Computed values

[DFT (r2SCAN)] AgClF (No. 65) (remark: the magnetic order is undecided): magnetization M = 0.28 Bohr magnetons per atom
[DFT (r2SCAN)] SrAg4In (No. 189), spin-paired calculation: mass density = 7.74 g/cm³, cohesive energy of the solid = 2.82 eV per atom, total density of states (TDOS) at E_F = 0.42 per eV per atom
[PBEsol+DMFT at 600 K] LiNiO2 (No. 12), double counting: following, kelvin: 600: magnetic-ion contribution to the states at the poorer edge of that gap = 0.0 %
[r2SCAN+rVV10] K2PtI6 (No. 148): cell volume per atom = 37.5 Å³/atom [observed: K2PtI6 (P4/mnc): volume = 37.90 Å³/atom (diffraction)]